DFT results

| crystal | space group | functional | remark | result | experiment |
|---|---|---|---|---|---|
| MnSeF | P3m1 | rVV10 | - | heat of formation -1.22 eV per atom | - |
| Bi2Te3 (bismuth telluride) | C2/m | PET-OMat-S+D3(BJ) (machine-learned potential) | - | V/N 33.8 Å³/atom | Bi2Te3 (R-3m): volume = 33.95 Å³/atom (diffraction) |
| intermetallic W6MoSn | Pm-3 | DFT-r2SCAN | - | electron-phonon coupling constant λ 0.540; electron mean free path λ (300 K) 4.547 nm | - |
| ordered W0.25Mo0.75N | Pmm2 | DFT (LDA) | doubtful: it includes the strain energy of another functional's geometry | heat of formation -0.91 eV per atom | - |